C2H2N4O12 (P21/c): theory against experiment

Volume: calculated: PET-OMat-S+D3(BJ) (machine-learned potential) 12.04 Å³/atom; r²SCAN+rVV10 10.84 Å³/atom; r²SCAN+D3(BJ) 11.23 Å³/atom; rVV10 11.26 Å³/atom | expt.: 11.43 Å³/atom (173 K, diffraction)